Crystal; Symmetry; System; Functional; Remark; Result; expt.
ordered GaAs0.25Sb0.75; Cm; -; r2SCAN meta-GGA; doubtful: the gap is so narrow that the bands may be crossed or inverted; calculated band gap 0.06 eV; GaAs0.25Sb0.75 (alloy, F-43m): band gap = 0.68 eV (polycrystal, 300 K, optical)
K2NaCl3; P-3m1; neutral H interstitial, 24-atom cell; DFT (PBE); -; largest shift of a host atom 0.043 Å; -
GeSi2C2Sn; P3m1; neutral Ge vacancy, 24-atom cell; DFT (PBEsol); -; "mean outward shift of the defect site's first shell of neighbours -0.445 Å; largest shift of a host atom 0.490 Å"; -
ordered Zn0.5Hg0.5In2S4; F-43m; -; DFT (PBE); -; bulk modulus 65 GPa; -
tetragonal TlSe; I4/mcm; (101) surface, 5.4 Å film; PBE0@PBE; -; calculated smallest direct gap 2.192 eV; bulk TlSe (I4/mcm): smallest direct gap = 1.05 eV (along c, polarised optical measurement)
SnMoS2Se2; P3m1; Sb substituting for Sn (Sb_Sn), 1 out of 4; DFT-LDA; -; density of states within about 0.4 eV of the Fermi level 0.213 states/eV per atom; -
TaNbO5; P21/m; (010) face, t_film = 5.7 Å; DFT (PBEsol); -; "mean distance to the nearest neighbour 1.864 Å; distance between the film's outermost nuclei 5.158 Å; shortest distance between two atoms 1.800 Å"; -
Ti2IrPdSi4; Pm; neutral Ir vacancy (V_Ir), supercell of 32 atoms; DFT (PBE); -; density of states within about 0.4 eV of the Fermi level 0.499 states/eV per atom; -
LaAuAl3; I4mm; -; DFT (PBEsol); -; calculated band gap 0.00 eV; band gap = 0 eV (a metal, no gap)
Ga2AlPAs2; Imm2; (010) face, t_film = 17.8 Å; HSE06@PBE; -; ionization potential 5.52 eV; -
strontium titanate (SrTiO3); P4/mmm; neutral O vacancy (V_O) (site 1 of 2), biaxially strained by +1.5% in the (001) plane, cell of 30 atoms; DFT (PBEsol); doubtful: the moment doesn't fit the electron count, so bands are partly filled on this k-mesh; "net spin moment of the cell 1.15 μB; largest spin moment on one atom 0.128 μB"; -
ordered Al0.75Ga0.25N; P3m1; -; DFT (PBEsol); -; volume 10.7 Å³ per atom; -
CdSiCTe; R3m; In substituting for Cd (In_Cd), 1 out of 7; r2SCAN meta-GGA; -; substitution energy -0.68 eV; -
TiS; P-6m2; -; DFT (PBE); -; mean Fermi velocity 2.517 10⁵ m/s; -
YSc4N5; I4/m; neutral N vacancy (V_N) (next to 4 Sc and 2 Y), supercell of 40 atoms; WC; doubtful; "net spin moment of the cell 0.103 μB; largest spin moment on one atom 0.016 μB"; -
Pb3SSe2; Immm; (001) face, t_film = 19.6 Å; r2SCAN meta-GGA; doubtful: it includes the strain energy of another functional's geometry; surface energy 0.42 J/m²; -
ordered Si0.5Ge0.5; P63mc; -; AM05; doubtful: it includes the strain energy of another functional's geometry; energy of formation 0.02 eV per atom; -
In4B4N4As3P; P3m1; -; DFT-LDA; -; calculated band gap 0.00 eV; -
B2 ScAl; -; -; WC; -; "density of states within about 0.2 eV of the Fermi level 0.402 states/eV per atom; mean Fermi velocity 4.413 10⁵ m/s"; -
ZrNbC2; R-3m; neutral Zr vacancy, 28-atom cell; r2SCAN meta-GGA; -; density of states within about 0.4 eV of the Fermi level 0.231 states/eV per atom; -
W2CSi; P-6m2; (11-20) face, t_film = 10.4 Å; PET-MAD-S 1.6 (machine-learned potential); -; surface energy 3.09 J/m²; -
Co; Fm-3m; (110) surface, 12.2 Å film; r2SCAN meta-GGA; doubtful: it includes the strain energy of another functional's geometry; surface energy 3.32 J/m²; Co (Fm-3m): mean surface energy = 2.282 J/m² (high temperature, near melting point)
A-type cerium(III) oxide; -; (0001) face, t_film = 5.9 Å; DFT (PBEsol); -; "mean distance to the nearest neighbour 2.356 Å; distance between the film's outermost nuclei 4.224 Å; shortest distance between two atoms 2.292 Å"; -
Ca2Cd2SbAsI2; Fmm2; -; PBE+D3(BJ); doubtful; hole mass (harmonic mean over directions) 1.865 m_e; -
C49 HfSi2; Cmcm; -; optB88-vdW; -; density of states within about 0.4 eV of the Fermi level 0.261 states/eV per atom; -
D019 MoCo3; -; (10-10) face, t_film = 8.8 Å; r2SCAN+rVV10; doubtful; calculated band gap 0.00 eV; -
beta-manganese dioxide; P42/mnm; (100) face, t_film = 11.1 Å; PW91; not the ground state; "density of states within about 0.2 eV of the Fermi level 0.244 states/eV per atom; spin polarisation near the Fermi level 99.35 %; largest spin moment on one atom 2.860 μB"; -
perovskite barium zirconium sulfide; -; (001) face, t_film = 10.5 Å; DFT (PBE); doubtful: a label or description may not fit the structure that was computed; ionization potential 5.75 eV; -
CaBi2Pb; P4/mmm; Ag substituting for Pb, 25% Ag; DFT-LDA; -; density of states within about 0.4 eV of the Fermi level 0.458 states/eV per atom; -
alpha-PbO2-type germanium dioxide; -; (001) face, t_film = 4.8 Å; DFT (PBEsol); -; electron affinity 4.91 eV; -
TiTaC2; R-3m; Zr substituting for Ta (Zr_Ta), 1 out of 8; r2SCAN meta-GGA; -; density of states within about 0.4 eV of the Fermi level 0.260 states/eV per atom; -
TiVO4; Pc; -; DFT (PBEsol); -; volume 10.0 Å³ per atom; -